compound, space group, system, experiment, functional, remark, result
trigonal CdHgMg2Te4, "P3m1, No. 156", -, -, DFT (r2SCAN), -, theoretical band gap 0.95 eV
trigonal Hf2LiCl6, "P-31m, No. 162", at 0.5 GPa, -, BLYP, -, density of states within about 0.2 eV of the Fermi level 0.899 states/eV per atom
tetragonal ordered Ga0.2Al0.8N, "I-4, No. 82", +2% uniaxial strain along [110], -, PET-OMat-S (machine-learned potential), -, "energy relative to the unstrained cell 3.542 meV/atom; uniaxial stress, positive in tension 5.199 GPa"
cubic InN, "F-43m, No. 216", -, -, MACE-MPA-0 (machine-learned potential), -, energy relative to the R3m structure 8.98 meV/atom
monoclinic Au2SrBa3O, "C2/m, No. 12", -1% uniaxial strain along [010], -, DFT (PBEsol), doubtful: it relaxed to a cell whose proportions differ from the given one's by over 8%, volume 30.9 Å³ per atom
trigonal NiRuCoSi6, "P3m1, No. 156", -, -, vdW-DF-cx, doubtful: it includes the strain energy of another functional's geometry, formation energy -0.37 eV per atom
Ge2SiC, R-3m, at 0.5 GPa, -, r2SCAN+rVV10, -, volume 17.7 Å³ per atom
alpha′-InAg3, "Pm-3m, No. 221", +1.2% uniaxial strain along [110], -, SCAN, -, density of states within about 0.2 eV of the Fermi level 0.283 states/eV per atom; mean Fermi velocity 12.81 10⁵ m/s
orthorhombic Cr5Si, "Cmmm, No. 65", -, -, RPA@r2SCAN, -, formation energy -0.12 eV per atom
trigonal Al2NbW3N2, "P3m1, No. 156", -, -, PET-MAD-S 1.6 (machine-learned potential), -, volume 12.9 Å³ per atom
monoclinic Al2CaO4, "P2_1/m, No. 11", -, Al2CaO4 (P21/c): volume = 12.73 Å³/atom (diffraction), SevenNet-l3i5+D3(BJ) (machine-learned potential), -, volume 10.4 Å³ per atom
trigonal MnLiCs2I6, "P-3m1, No. 164", -, -, PET-OMat-S (machine-learned potential), -, formation energy -1.16 eV per atom
monoclinic ordered Mg0.25Zn0.75O, "Pm, No. 6", -1.5% uniaxial strain along [001], -, DFT (PBEsol), -, lattice constant a 5.215 Å; lattice constant b 3.278 Å; lattice constant c 5.525 Å; density 5.000 g/cm³; mean distance to the nearest neighbour 1.968 Å; shortest distance from O to its first shell of neighbours 1.958 Å
trigonal Sn2CaTe3, "P-3m1, No. 164", -1% biaxial strain in the (0001) plane, -, DFT (PBEsol), -, electron effective mass 0.15 electron masses
monoclinic ordered InP0.6As0.4, "C2, No. 5", -, -, GFN1-xTB (tight binding), -, shear modulus (Hill average) 20.74 GPa; Young's modulus (Hill average) 55.90 GPa; Poisson's ratio (Hill average) 0.348; Vickers hardness (empirical estimate) 3.131 GPa; longitudinal speed of sound in a polycrystal 4.215 km/s; transverse speed of sound in a polycrystal 2.035 km/s
cubic Lu2Si2O7, "Fd-3m, No. 227", -, "Lu2Si2O7 (C2/m): optical gap = 7.15 eV (10 K, exciton peak in synchrotron VUV luminescence excitation)", B3LYP, -, theoretical band gap 7.29 eV
ZnCdGe2P2As2, C2, +3% shear strain between [010] and [100], -, DFT (r2SCAN), -, theoretical band gap 0.74 eV
tetragonal PbMgLi2S4, "I-4, No. 82", -, -, mBJ, doubtful, electron effective mass 0.77 electron masses
tetragonal In4AgPd3Ca2, "P-4m2, No. 115", -, -, optB88-vdW, doubtful: it includes the strain energy of another functional's geometry, formation energy -0.49 eV per atom
cubic Co2NbSi, "Fm-3m, No. 225", -, -, hybrid DFT (HSE06), -, theoretical band gap 0.00 eV
trigonal In3P2Sb, "P31m, No. 157", -, -, hybrid DFT (HSE06), -, theoretical smallest direct gap 0.427 eV
hexagonal AuHf4AsO2, "P-6m2, No. 187", -, -, LAK, -, density of states within about 0.2 eV of the Fermi level 0.457 states/eV per atom
rhombohedral Bi2ScLiO6, "R3, No. 146", -, -, revPBE0, -, theoretical smallest direct gap 2.536 eV
rhombohedral BiAgS2, "R3m, No. 160", -, "BiAgS2 (phase not stated): formation enthalpy = -118.6 kJ/mol (298 K, EMF)", PET-MAD-S 1.6 (machine-learned potential), -, formation energy -0.21 eV per atom